Computed values

Compound & Symmetry & Case & Functional & Theoretical band gap [eV] & experiment \\
\hline
alpha-cristobalite-like carbon dioxide & P41212, No. 92 & - & PBE0 & 9.80 & - \\
Mn2PdSSe2 & P3m1, No. 156 & in the unit cell of Mn2NiSSe2 & DFT (LDA) & 0.00 & - \\
ordered Si0.5Sn0.5 & C2/m, No. 12 & - & HSE06@PBE & 0.83 & - \\
Fe5Co3Pt2 & R-3m & - & RPBE & 0.00 & - \\
ordered HgTe0.5S0.5 & Ima2, No. 46 & - & DFT (LDA) & 0.00 & - \\
Cd4SSeTe2 & Pm & - & HSE06@PBE & 1.00 & - \\
Dion–Jacobson layered perovskite CsLaNb2O7 & - & ε_[100] = -2%, uniaxial & HSE06@PBE & 3.47 & - \\
L12 PtFe3 & Pm-3m & - & AM05 & 0.00 & - \\
ordered Ga0.5In0.5As0.5Sb0.5 & P3m1, No. 156 & +1.5% equibiaxial strain in (0001) & HSEsol & 0.00 & - \\
AgCuAl4 & P4/mmm, No. 123 & under 2.5 GPa pressure & WC & 0.00 & - \\
ordered GaTe0.75Se0.25 & P3m1, No. 156 & - & PBE+D3 & 0.42 & - \\
6H-SiC & P63mc & +1% uniaxial strain along [11-20], other dimensions held & GLLB-SC & 3.28 & unstrained SiC (6H, P63mc): band gap = 3.0 eV (indirect) \\
ZrSSe & - & two-dimensional crystal & DFT (LDA) & 0.49 & - \\
Zr2InC MAX phase & P63/mmc, No. 194 & +2% (0001) biaxial strain, out-of-plane dimension fixed & DFT-PBEsol & 0.00 & - \\
ordered TiSn0.5Ge0.5O4 & Cmm2, No. 35 & - & DFT-PBEsol & 1.57 & - \\
PaIr3 & Pm-3m, No. 221 & +1.2% equibiaxial strain in (001) & DFT (r2SCAN) & 0.00 & - \\
Sn7MgO8 & R3m, No. 160 & - & rev-vdW-DF2 & 0.74 & - \\
SiC7 & P-43m, No. 215 & +1.6% equibiaxial strain in (001) & GW (G0W0@PBE) & 3.37 & - \\
W2S3Se & - & sheet, +1% biaxial strain in its plane & GFN1-xTB (tight binding) & 1.97 & - \\
ordered Sn0.125Si0.375Ge0.5 & Cm, No. 8 & -0.75% equibiaxial strain in (100) & DFT-PBEsol & 0.00 & - \\
Al4TeSe2S & P3m1 & - & HSE06@PBE & 1.18 & - \\
Sr2ZrPbO6 & Amm2, No. 38 & in the unit cell of Sr2ZrTiO6 & HSEsol & 2.98 & - \\
laffittite (AgHgAsS3) & - & - & PBE0@PBE & 2.75 & band gap = 1.9 eV (powder) \\
PdAuSn6Bi2 & P2, No. 3 & +2.4% equibiaxial strain in (100) & LAK & 0.00 & - \\
yttria & P-3m1, No. 164 & in the unit cell of La2O3 & LAK & 3.95 & unstrained Y2O3 (cubic, Ia-3): band gap = 5.6 eV \\
TaNbAs2 & R-3m & - & DFT (LDA) & 0.00 & - \\
zinc blende gallium antimonide & - & +3% (001) biaxial strain, out-of-plane dimension fixed & DFT-PBEsol & 0.00 & unstrained GaSb (zincblende, F-43m): band gap = 0.75 eV (300 K, direct) \\
TiWCN & R3m, No. 160 & - & DFT-PBEsol & 0.00 & - \\
mercury gallium telluride & I-4, No. 82 & - & DFT-PBE & 0.65 & - \\
Bi3SbTe6 & Pm, No. 6 & ε_[100] = +2.4%, uniaxial & hybrid DFT (HSE06) & 0.60 & - \\
ordered Ga0.5Al1.5BN3 & P3m1, No. 156 & - & DFT-PBE & 2.44 & - \\
ScGe2SbS5 & - & two-dimensional crystal, under an in-plane biaxial strain of -2% & TPSS & 0.73 & - \\